Calculated properties

When ZnSnO3 (R32) (at 5 GPa) is calculated with SevenNet-0 (machine-learned potential), the volume is 12 Å^3/atom.
When ordered CoGe0.5Si0.5 (P21) is calculated with PET-OMAD-S (machine-learned potential), the volume is 11 Å^3/atom.
When CoFeNbSi (F-43m) ([110] axis strained uniaxially by -1.5%) is calculated with DFT (PBEsol), the volume is 12 Å^3/atom.
When ordered CdS0.5Se0.5 (Cm) (biaxial ε_∥ = +0.5%, (100) plane) is calculated with MACE-MPA-0+D3(BJ) (machine-learned potential), the volume is 27 Å^3/atom.
When CuAl (P-6m2) (biaxial ε_∥ = +0.8%, (0001) plane) is calculated with vdW-DF2, the volume is 15 Å^3/atom. When unstrained CuAl (C2/m) is measured, the volume is 14.03 Å³/atom (diffraction).
When ordered In0.5Al0.5N (P3m1) (at p = 4.5 GPa) is calculated with PET-OMat-S (machine-learned potential), the volume is 13 Å^3/atom.
When ZrHf2Si2N5 (I4/mmm) is calculated with DFT (PBE), the volume is 11 Å^3/atom.
When AlAgCaLi (F-43m) (at p = 5 GPa) is calculated with PET-OMAD-S (machine-learned potential), the volume is 18 Å^3/atom.
When CdGe2HfO5 (P3m1) is calculated with rVV10, the volume is 15 Å^3/atom.
When TiTaGe2 (P4/mmm) is calculated with DFT (PBE), the volume is 16 Å^3/atom.
When Ni2CoSi6 (Immm) ([010] axis strained uniaxially by +1%) is calculated with PET-MAD-S 1.6 (machine-learned potential), the volume is 13 Å^3/atom.
We ran PBEsol+D3(BJ) on BiLi3 (P63/mmc) and found that its volume is 19 Å^3/atom.
When dhcp Cu is calculated with r2SCAN meta-GGA, the volume is 11 Å^3/atom. Experiment gives Cu (Fm-3m) a volume of 11.81 Å³/atom (diffraction).
When InGa4Al3N8 (Cm) is calculated with DFT (PBE), the volume is 12 Å^3/atom.
When Bi2Te3 (R-3m) is calculated with optB88-vdW, the volume is 36 Å^3/atom. Measurements on it find a volume of 33.95 Å³/atom (diffraction).
We ran MACE-MPA-0 (machine-learned potential) on SnLi2Br4Cl2 (I4/mmm) and found that its volume is 31 Å^3/atom.
When rutile TiO2 (P42/mnm) is calculated with DFT (PBEsol), the volume is 10 Å^3/atom. Measurements on it find a volume of 10.39 Å³/atom (diffraction).
When Nb2CN (Imma) is calculated with DFT (PBEsol), the volume is 11 Å^3/atom.
We ran PBE+D3(BJ) on PbCO4 (I41md) and found that its volume is 16 Å^3/atom.
When Al3Co (P4/mmm) is calculated with MACE-MPA-0 (machine-learned potential), the volume is 14 Å^3/atom.
We ran LAK on AlC (P63/mmc) and found that its volume is 11 Å^3/atom.
We ran r2SCAN meta-GGA on rutile GeO2 (P42/mnm) (at 9 GPa) and found that its volume is 9 Å^3/atom. Measurements on GeO2 (P42/mnm) at ambient pressure find a volume of 9.23 Å³/atom (diffraction).
We ran rev-vdW-DF2 on GaTlO2 (P4mm) and found that its volume is 18 Å^3/atom.
We ran DFT (PBEsol) on Ni2GaAl (Fm-3m) and found that its volume is 12 Å^3/atom.